First-principles data

PET-MAD-S 1.6 (machine-learned potential) predicts that a (1 0 1)-oriented Al₄Si surface (space group I4/m) (13.5 Å thin film) has a surface energy per unit area of 1.00 J/m². GW (G0W0 from HSE06) predicts that CdRh₂O₄ (space group I4₁/amd) has a theoretical widest band gap in the vicinity of the Fermi level of 2.671 eV and a theoretical HOMO-LUMO energy gap ΔE_HL of 2.671 eV. PBEsol+DMFT gives the (001) surface of RuPt2 (space group I4/mmm) (11.7 Å film) a largest lasting magnetic moment of any d shell in the paramagnetic regime of 0.282 Bohr magnetons, a maximum equal-time d-shell moment of 1.614 Bohr magnetons and a quasiparticle mass enhancement of 1.158. DFT-LDA gives the In_Ga defect in Ca₅GaGe₂ (space group I4/mcm) (sublattice concentration 1/4) (remark: doubtful: it includes the strain energy of another functional's geometry) a substitution energy E_sub of -0.31 eV. HISS gives L12 CrCo₃ (space group Pm3̄m) (remark: doubtful: the cell isn't fully relaxed) a net magnetic moment μ of 2.25 μ_B/atom. PET-MAD-S 1.6 (machine-learned potential) predicts that NaAlSe2 (space group C2/m) has an atomic volume of 30.8 Å³ per atom. Experiment gives NaAlSe2 (C2/c) a volume of 24.88 Å³/atom (diffraction). r2SCAN meta-GGA predicts that GaAl₇As₈ (space group Pmm2) has a directionally averaged hole effective mass (harmonic mean) of 0.247 m₀. optPBE-vdW predicts that the (101) surface of Ti4CuBi2 (space group I4/mcm) (10.9 Å film) (remark: doubtful: it includes the strain energy of another functional's geometry) has a surface energy per unit area of 1.41 J/m². DFT (PBEsol) predicts that a (112̄0) slab of RuCu (≈8 Å thick, Ru → Co substitution at the outermost Ru sites) has a theoretical band gap of 0.00 eV. r²SCAN+SOC predicts that Ca₂CuN₂ (space group I4/mmm) has a density of states within about 0.4 eV of the Fermi energy of 0.602 states/eV per atom. SevenNet-l3i5 (machine-learned potential) predicts that Ir₂Cu₂SO₅ (space group Cm) (remark: doubtful: it relaxed to a cell whose proportions differ from the given one's by over 8%) has a speed of sound (shear waves, polycrystal) of 1.671 km/s and a Debye temperature from elastic constants of 239.4 K. r2SCAN meta-GGA gives the V_Y⁰ defect (14-fold site) in Y₆RhIn₂ (space group P6̄2m) (27-atom supercell, elemental reference states) a defect formation energy of 1.90 eV. MACE-MPA-0 (machine-learned potential) predicts that HfZr2O (space group C2/c) has a speed of sound (shear waves, polycrystal) of 2.575 km/s and a Debye temperature from elastic constants of 328.0 K. HSE06 hybrid DFT gives Sr₂As₅P (space group Cm) (remark: doubtful: it includes the strain energy of another functional's geometry) a ΔH_f of -0.69 eV/atom. r²SCAN+SOC gives Y₅Ir₂ (space group P1̄) a density of states within about 0.4 eV of the Fermi energy of 0.904 states/eV per atom. r2SCAN meta-GGA predicts that a (1 0 0)-oriented RbAg₃Se₂ surface (space group C2/m) (15.0 Å thin film) has an IP of 4.07 eV. r²SCAN+rVV10 gives a (1 0 1)-oriented YNi₂Zn₄ surface (space group I4/mmm) (11.7 Å thin film) a theoretical band gap of 0.00 eV. HSE06 hybrid DFT gives a (1 1 0)-oriented Cd₂OS surface (space group I4̄2d) (3.9 Å thin film) an average nearest-neighbor distance of 2.213 Å, a film thickness measured between the outermost atomic centers of 2.876 Å and a minimum distance between any two atoms of 2.140 Å. revTPSS gives a two-dimensional crystal of CoI₃ (space group C2/m) (2L) a theoretical band gap of 0.89 eV. DFT (PBEsol) gives K₂TlPO₄ (space group Imm2) (remark: doubtful) a directionally averaged hole effective mass (harmonic mean) of 1.310 m₀. r²SCAN+rVV10 predicts that a two-dimensional crystal of beta-H₂CoO₂ (4L) has a cleavage energy of 0.72 J/m². HSE06 hybrid DFT gives the V_F⁰ defect in AgF₂H (space group R3̄m) (supercell of 32 atoms) (remark: doubtful) a theoretical widest band gap in the vicinity of the Fermi level of 1.191 eV. HISS gives a (0 1 0)-oriented MgZn₂Te₃ surface (space group Cmc2₁) (11.4 Å thin film) an electron affinity χ of 3.03 eV. r2SCAN meta-GGA gives the Zn_In defect in K₂TlInO₄ (space group P2/m) (sublattice concentration 1/4) a substitution energy E_sub of 2.94 eV.